Calculated properties

DFT (PBEsol) run on La₂Cu₂PbSn (P6̄m2, No. 187), biaxial ε_∥ = +1.6%, (0001) plane finished: calculated E_gap = 0.00 eV
hybrid DFT (HSE06) run on Ru₃RhCo₆ (P3m1, No. 156), +1.5% uniaxial strain parallel to [11̄00] finished: calculated E_gap = 0.00 eV
DFT (r2SCAN) run on CaLaAuGa (F4̄3m, No. 216) finished: calculated E_gap = 0.00 eV
hybrid DFT (HSE06) run on 2H-SrNiO₃, biaxial ε_∥ = +0.8%, (112̄0) plane finished: calculated E_gap = 3.12 eV
r2SCAN+D3(BJ) run on Nb₂CO₂ (R3̄m, No. 166) finished: calculated E_gap = 0.00 eV
HSE12s run on ZrCuAl (Imma, No. 74), using the TiCuAl cell parameters finished: calculated E_gap = 0.00 eV
hybrid DFT (HSE06) run on Ti₂Nb₃Cu₅ (P4/mmm, No. 123) finished: calculated E_gap = 0.00 eV
DFT (PBEsol) run on ordered SnCd₀.₅Hg₀.₅S₂ (P2/m, No. 10) finished: calculated E_gap = 0.00 eV
hybrid DFT (HSE06) run on ordered Mg₀.₅Cd₀.₅GeAs₂ (C2, No. 5), ordered C2 structure finished: calculated E_gap = 0.97 eV
HSE06+D3(BJ) run on NbTeSe (P3̄m1, No. 164) finished: calculated E_gap = 0.00 eV
hybrid DFT (HSE06) run on Zr₃GeP (P1, No. 1), Cm ordering, 38% unlike pairs finished: calculated E_gap = 0.00 eV
hybrid DFT (HSE06) run on A15 V3Ge (Pm-3n) finished: calculated E_gap = 0.00 eV; vs measured: band gap = 0 eV (a metal, no gap)
DFT (PBEsol) run on TiV₂Cu (P4mm, No. 99) finished: calculated E_gap = 0.00 eV
evGW0@r2SCAN run on Cd₅MgSTe₅ (Pmm2, No. 25) finished: calculated E_gap = 1.94 eV
hybrid DFT (HSE06) run on Li₂CdTe₂ (P2₁/m, No. 11), at 1.5 gigapascals finished: calculated E_gap = 1.62 eV
hybrid DFT (HSE06) run on Zr4Mo2C3 (P3m1), on the lattice of Ta4Mo2C3 finished: calculated E_gap = 0.00 eV
DFT (r2SCAN) run on Ba₂BiTaO₆ (C2/m, No. 12) finished: calculated E_gap = 2.83 eV; vs measured: Ba2BiTaO6 (R-3): band gap = 3.2 eV (film, 40 nm, optical absorption)
HISS run on AgInSe₂ (R3̄m, No. 166) (remark: doubtful) finished: calculated E_gap = 0.62 eV; vs measured: AgInSe2 (chalcopyrite, I-42d): band gap = 1.24 eV
hybrid DFT (HSE06) run on Mg₁₄Si₅O₂₄ (Pbam, No. 55), biaxial ε_∥ = +2%, (001) plane finished: calculated E_gap = 6.45 eV
DFT-LDA run on MnCo4Pd4 (I4/mmm) finished: calculated E_gap = 0.00 eV
DFT-LDA run on NpRh₂Ge₂ (I4/mmm, No. 139) finished: calculated E_gap = 0.00 eV
PBEsol+DMFT run on Fe₂Pd₃Ni (C2/m, No. 12) finished: calculated E_gap = 0.00 eV
hybrid DFT (HSE06) run on Cr₃MnSe₈ (R3̄m, No. 166), biaxial ε_∥ = -3%, (0001) plane finished: calculated E_gap = 0.00 eV
LAK run on ZrAu₂Al (P6₃/mmc, No. 194), -2.4% biaxial (0001) strain at constant perpendicular cell length finished: calculated E_gap = 0.00 eV
HSE06+D3(BJ) run on phenanthrene (C₁₄H₁₀) finished: calculated E_gap = 3.67 eV
PBEsol+DMFT run on CoRh₂Se₄ (C2/m, No. 12), sheared by +1.8% between the [001] and [010] axes finished: calculated E_gap = 0.00 eV
LDA+SOC run on MgIr₂CoC (P4/mmm, No. 123) finished: calculated E_gap = 0.00 eV
OFR2 run on C2Br6Zn (P21/c), at 2 GPa finished: calculated E_gap = 2.24 eV
HISS run on FePO₄ (I4₁/a, No. 88), at 6 gigapascals finished: calculated E_gap = 4.25 eV
DD-RSH-CAM run on TlMgSbBr₆ (P312, No. 149), at 2 gigapascals finished: calculated E_gap = 3.77 eV
rVV10 run on C₂₂H₈S₆ (P1̄, No. 2), at 0.5 gigapascals (remark: doubtful: the cell isn't fully relaxed) finished: calculated E_gap = 0.83 eV
DFT (r2SCAN) run on ordered Ba₀.₅Sr₀.₅ZrO₃ (R3m, No. 160), at 20 gigapascals finished: calculated E_gap = 4.05 eV